Computed values

- Nb2TaB6 in R-3m: DFT (r2SCAN) computed band gap 0.0 eV
- MnHgSe2 in R3m: DFT (PBEsol) (remark: not the ground state) lowest optical phonon at the zone centre (negative if imaginary) 19.40 cm⁻¹
- BeSiAs2 in Pna21: TASK hole mass (harmonic mean over directions) 0.309 m_e
- Hg2Mg2Te3Se in Cm: DFT (PBEsol) bulk modulus 40 GPa
- HfZrB4 in Pmmm, 1 + 1 superlattice: HSE12s+SOC computed band gap 0.0 eV
- GeSi2 in P3m1, +1.2% uniaxial strain along [0001]: GFN1-xTB (tight binding) volume 23 Å³ per atom
- Li2KP in R3m: MVS (remark: doubtful) hole mass (harmonic mean over directions) 0.624 m_e
- TaAlSrBaO6 in F-43m: TASK computed band gap 4.7 eV
- CdSe in Fm-3m: DFT (PBEsol) (remark: doubtful) density of states within about 0.4 eV of the Fermi level 0.312 states/eV per atom
- Al2Ga3AsSb4 in Imm2: hybrid DFT (HSE06) lowest optical phonon at the zone centre (negative if imaginary) 49.38 cm⁻¹
- tungsten(IV) oxide in Fm-3m, +1% (001) biaxial strain: DFT (PBEsol) volume 10 Å³ per atom [lab value: unstrained WO2 (P21/c): volume = 11.09 Å³/atom (diffraction)]
- ordered YTe0.5Se1.5 in P-4m2: DFT (LDA) energy of formation -1.6 eV per atom
- α-GeSe in Pnma: DD-r2SCANH computed band gap 1.4 eV [lab value: band gap = 1.13 eV (single crystal, room-temperature absorption)]
- Al2Cu2SeSTe2 in C2: r2SCAN+D3(BJ)-ATM volume 23 Å³ per atom
- FeLiF6 in R-3, [0001]–[11-20] shear strain: +1.8%: MS-PBEl largest spin moment on one atom 2.307 μB
- Zn3Hg2S4Se in Imm2: DFT (PBEsol) volume 22 Å³ per atom
- RhTiAs in F-43m: SCAN hole mass (harmonic mean over directions) 0.542 m_e
- rhenium monosilicide in P213: DFT (LDA) volume 13 Å³ per atom [lab value: volume = 13.61 Å³/atom (diffraction)]
- beta′-molybdic anhydride in P21/c, [010]–[001] shear strain: +2.25%: DFT (r2SCAN) energy relative to the unstrained cell 1.095 meV/atom, shear stress 1.131 GPa
- CrVO2 in R-3m: DFT (r2SCAN) (remark: not the ground state; doubtful: it relaxed to a cell whose proportions differ from the given one's by over 8%) lowest optical phonon at the zone centre (negative if imaginary) 134.6 cm⁻¹
- Pt2ZrS5Se in Cm: SCAN+rVV10 energy of formation -0.9 eV per atom
- 3R-gallium monoselenide, uniaxially strained by +0.8% along [1-100]: r2SCAN+D3(BJ) energy relative to the unstrained cell 0.437 meV/atom, uniaxial stress, positive in tension 0.775 GPa
- AlBN2 in R3m, [1-100]–[0001] shear strain: +1.5%: hybrid DFT (HSE06) computed band gap 4.1 eV
- Zn2Pd2Sc in P-3m1: DFT (PBEsol) (remark: without LO-TO splitting) top optical phonon 239 cm⁻¹